DFT results

orthorhombic TiOCl (Pmmn) by DFT-LDA → average volume per atom 15 Å3/atom [experimental value: volume = 17.06 Å³/atom (diffraction)]
Pb<sub>3</sub>GeSe<sub>4</sub>, nanosheet by DFT (PBE) → mean nearest-neighbour distance 2.731 Å, vertical height h between the lowest and highest atoms 2.917 Å, cell parameter a 8.900 Å, lattice constant b 17.19 Å, average distance from Ge to its 3 nearest neighbors 2.652 Å, average distance from Pb to its 3 nearest neighbors 2.930 Å
cubic BaSrTi<sub>2</sub>O<sub>6</sub> (Fm-3m) by DFT (PBE) → formation energy from the elements -3.1 eV per atom
cubic MnS (110) surface (Fm-3m), 5.1 Å thick film by DFT (PBEsol) → workfunction 4.0 eV
ZnCdSeTe (Cm) by DFT (PBEsol) → frequency of the highest optical mode at Γ in the computed cell 211.5 1/cm, mixing enthalpy with respect to P3m1 Cd<sub>2</sub>SeTe and P3m1 Zn<sub>2</sub>SeTe 15.06 meV per atom
MnBi2Se2Te2 (P1), neutral Se vacancy (next to 3 Bi), 28-atom cell, from the pure elements by rVV10 → defect formation energy 1.6 eV
tetragonal KAlF<sub>4</sub> (100) surface (I-4m2), 7.3 Å thick film by DFT (PBE) → surface energy 0.2 J/m²
GeSi3O8 (Cmmm), Al substituting for Si (site 2 of 2), 1 in 6 by PET-MAD-S 1.6 (machine-learned potential) → substitution energy 1.2 eV
orthorhombic PbSe (Cmcm), nanosheet, 1-layer by GLLB-SC → hole eff. mass (directional harmonic avg.) 0.160 mₑ
orthorhombic Co<sub>2</sub>Ni<sub>2</sub>HfZrSi<sub>4</sub> (C222) by SCAN → density of electronic states g(E) within roughly 0.4 eV on either side of the Fermi level 0.401 states/eV per atom, spin polarization near E<sub>F</sub> 6.24 %, largest on-site spin moment 0.952 Bohr magnetons
wurtzite MgO (11-20) surface, 8.3 Å thick film by revPBE+D3(BJ) → ionization potential 5.3 eV [experimental value: MgO (Fm-3m): ionisation energy = 6.7 eV (MIES)]
NaCl-type YbS by DFT (r2SCAN) (remark: doubtful) → average volume per atom 21 Å3/atom [experimental value: volume = 22.87 Å³/atom (diffraction)]